{"compound": "FeSi-type RuSi", "space_group": "P213", "system": "+1% biaxial strain in the (001) plane", "method": "HSE06", "remark": "doubtful: the step to a band edge, which was taken from another method's bands, may not hold here", "calculated band gap [eV]": 0.53, "experiment": "unstrained RuSi (P213): band gap 0.31 eV (activated resistivity)"}
{"compound": "VNiSi", "space_group": "No. 216", "method": "AM05", "density of states within about 0.2 eV of the Fermi level [states/eV per atom]": 1.370, "mean Fermi velocity [10⁵ m/s]": 1.300, "spin polarisation near the Fermi level [%]": 82.48, "largest spin moment on one atom [μB]": 0.835}
{"compound": "WReO6", "space_group": "No. 123", "system": "+1.5% biaxial strain in the (001) plane", "method": "PBE", "strain normal to the (001) plane [%]": -0.215}
{"compound": "Ir2Pt2GeSi3", "space_group": "No. 6", "system": "+1% biaxial strain in the (001) plane", "method": "r²SCAN", "volume [Å³/atom]": 15.2}
{"compound": "Eu2Cu4GeSi3", "space_group": "No. 99", "method": "PBE+U", "largest spin moment on one atom [μB]": 6.670}
{"compound": "Bi6Te5Se", "space_group": "No. 156", "method": "HSE06@PBE", "remark": "doubtful: the gap is so narrow that the bands may be crossed or inverted", "calculated band gap [eV]": 0.13}
{"compound": "GeIn2Te4", "system": "2D slab", "method": "LDA", "density of states within about 0.2 eV of the Fermi level [states/eV per atom]": 0.247}
{"compound": "HfZr2SnS8", "space_group": "No. 12", "method": "PET-OMAD-S (machine-learned potential)", "shear modulus (Hill average) [GPa]": 25.47, "Young's modulus (Hill average) [GPa]": 63.28}
{"compound": "AlB2-type WB2", "method": "PBEsol", "energy of formation [eV/atom]": -0.13}
{"compound": "IrHf2TaO8", "space_group": "No. 35", "method": "MACE-MPA-0 (machine-learned potential)", "bulk modulus [GPa]": 218}
{"compound": "InGaN2", "space_group": "P3m1", "system": "+2.4% shear strain between [0001] and [1-100]", "method": "GW (G₀W₀@PBE)", "calculated band gap [eV]": 0.94, "experiment": "In0.5Ga0.5N (alloy, wurtzite, P63mc): band gap 1.75 eV (film, 295 K, optical absorption)"}
{"compound": "TiV2NbO8", "space_group": "No. 12", "method": "PBE", "energy of formation [eV/atom]": -2.60}